DFT results

According to HSE06, tetragonal HgCuSTe (P$\bar{4}$m2) has a calculated band gap of 0.00 eV. At the PBEsol level, trigonal Mo$_2$S$_2$SeTe (P3m1) (uniaxial strain ε = -2% along [0001]) shows a calculated band gap of 0.18 eV. According to mBJ, monoclinic Pb$_2$ZrSnSe$_6$ (Cm) has a calculated band gap of 1.22 eV. At the LDA (VWN) level, orthorhombic SnPt$_3$S$_4$ (Pmmm) shows a calculated band gap of 0.00 eV. According to r2SCAN, monoclinic ordered W$_{0.25}$Mo$_{0.75}$N (P2/m) (+3% strain along [010], no Poisson relaxation) has a calculated band gap of 0.00 eV. According to WC, layered lithium cobalt dioxide has a calculated band gap of 1.12 eV. According to LDA, a two-dimensional (2D) nanosheet of TaInPBr has a calculated band gap of 0.00 eV. According to HSEsol, trigonal K$_2$TiF$_6$ (dipotassium hexafluorotitanate) (P$\bar{3}$m1) ([11$\bar{2}$0]–[1$\bar{1}$00] shear strain: +4.5%) has a calculated band gap of 7.09 eV. At the PBEsol level, trigonal VWC (P3m1) (keeping the TaWC lattice) shows a calculated band gap of 0.00 eV. According to PBE0@PBE, monoclinic ordered Ge$_{0.1875}$Si$_{0.8125}$ (Cm) (uniaxial strain ε = +1% along [100]) has a calculated band gap of 1.65 eV. At the HSE06 level, monoclinic ScInGa$_2$N$_4$ (Pm) (uniaxial strain ε = +3% along [100]) shows a calculated band gap of 2.39 eV. According to PBE, tetragonal Ba$_2$ZrSnO$_6$ (P4/mmm) (P4/mmm chemical order, 67% hetero-pairs) has a calculated band gap of 3.03 eV. As measured, BaZr0.5Sn0.5O3 (alloy, Pm-3m) has a band gap of 4.2 eV (UV-vis diffuse reflectance at room temperature). According to rev-vdW-DF2, TiReTe4 (P-6m2) has a calculated band gap of 0.00 eV. At the PBE+D3(BJ) level, monoclinic SnPtS$_4$ (P2/m) shows a calculated band gap of 0.71 eV. According to HSE06@PBE, B5AlP4As2 (Cm) has a calculated band gap of 1.43 eV. According to HSE06@PBE, a two-dimensional (2D) nanosheet of InGaSSe has a calculated band gap of 2.36 eV. At the PBE level, rhombohedral CdAl$_4$ (R$\bar{3}$m) (uniaxial strain ε = +2% along [11$\bar{2}$0]) shows a calculated band gap of 0.00 eV. According to r2SCAN, trigonal Cd$_3$Zn$_3$S$_5$Se (P3m1) has a calculated band gap of 1.68 eV. According to rev-vdW-DF2, rock-salt GeSe (Fm-3m) (remark: doubtful: so small a gap may close between the k-points) has a calculated band gap of 0.08 eV. Experimentally, GeSe (Pnma) has a band gap of 1.2 eV (optical). At the PBEsol level, rhombohedral AuAg$_3$In (R3m) ((0001) in-plane biaxial strain of -1.5%) shows a calculated band gap of 0.00 eV. According to HSE06@PBE, willemite-II Si3N4 (I-43d) has a calculated band gap of 5.56 eV. In the lab, Si3N4 (c (cubic), Fd-3m) shows a band gap of 4.8 eV. At the r2SCAN level, tetragonal Sr$_2$ZrTiO$_6$ (P4/mmm) (at p = 3 GPa) shows a calculated band gap of 2.87 eV. According to HSE06@PBE, Pb2ZrSnO6 (Fm-3m) (at 7.5 GPa) has a calculated band gap of 3.67 eV. According to PW91, zinc-blende ZnS (F-43m) (+2% uniaxial strain along [111]) has a calculated band gap of 2.05 eV. Experimentally, unstrained ZnS (zincblende, F-43m) has a band gap of 3.7 eV (300 K).